When W2Ta2SeSTe6 [Pm] is calculated with DFT (PBEsol), the V/N is 24 Å3/atom.
When Sc4In2AlGa3N10 [Cm] is calculated with DFT (PBEsol), the V/N is 11 Å3/atom.
We ran SevenNet-l3i5 (machine-learned potential) on Pb5Sb [R32] and found that its V/N is 31 Å3/atom.
When Ta2O5 [Pmmn] is calculated with MACE-MPA-0 (machine-learned potential), the V/N is 14 Å3/atom. In the lab, Ta2O5 (Pmmm) shows a volume of 12.73 Å³/atom (diffraction).
When NaCl-type LiH is calculated with RPBE, the V/N is 8 Å3/atom. Measurements on it find a volume of 8.45 Å³/atom (diffraction).
When Nb2AsP [Pc] is calculated with PET-MAD-S 1.6 (machine-learned potential), the V/N is 17 Å3/atom.
We ran r2SCAN meta-GGA on Zn8Se2Te3S3 [Pm] and found that its V/N is 23 Å3/atom.
We ran DFT (PBE) on Sn2SiGe3 [Cm] and found that its V/N is 27 Å3/atom.
When LaBiAl2O6 [I-42m] is calculated with SevenNet-0 (machine-learned potential), the V/N is 11 Å3/atom.
When Sc2InAl3N6 [P31m] is calculated with PET-OMat-S (machine-learned potential), the V/N is 13 Å3/atom.
We ran r2SCAN+D3(BJ) on Al4SbAs3 [P-43m] and found that its V/N is 24 Å3/atom.
We ran r2SCAN meta-GGA on Pd4Ni2SnGe2 [Pm] and found that its V/N is 15 Å3/atom.
We ran DFT (PBE) on Zn2GaIn3O8 [R-3m] and found that its V/N is 13 Å3/atom.
We ran PET-OMAD-S (machine-learned potential) on Sb4S3Te3 [C2/m] and found that its V/N is 28 Å3/atom.
When MgHg3S2O2 [P3m1] is calculated with DFT (PBEsol), the V/N is 20 Å3/atom.
We ran PET-OMAD-S (machine-learned potential) on W14TaMo [I-42m] and found that its V/N is 16 Å3/atom.
We ran r2SCAN meta-GGA on Ga4PN3 [Cm] and found that its V/N is 14 Å3/atom.
We ran RPBE on In2Al5 [C2/m] and found that its V/N is 21 Å3/atom.
We ran DFT (PBEsol) on VNbO4 [P-42_1m] and found that its V/N is 11 Å3/atom.
We ran PET-OMat-S (machine-learned potential) on La2Zn6Sn3 [P-62m] and found that its V/N is 22 Å3/atom.
We ran MACE-MPA-0 (machine-learned potential) on Ge2Sb2Se2S3 [Cm] and found that its V/N is 26 Å3/atom.
When vacancy-ordered double perovskite Cs2SnCl6 [Fm-3m] is calculated with PET-OMAD-S (machine-learned potential), the V/N is 31 Å3/atom. As measured, it has a volume of 30.78 Å³/atom (diffraction).
We ran MACE-MPA-0 (machine-learned potential) on Ga6PN5 [Cm] and found that its V/N is 14 Å3/atom.
We ran DFT (PBEsol) on CuP2 [P2_1/c] and found that its V/N is 16 Å3/atom. As measured, it has a volume of 16.14 Å³/atom (diffraction).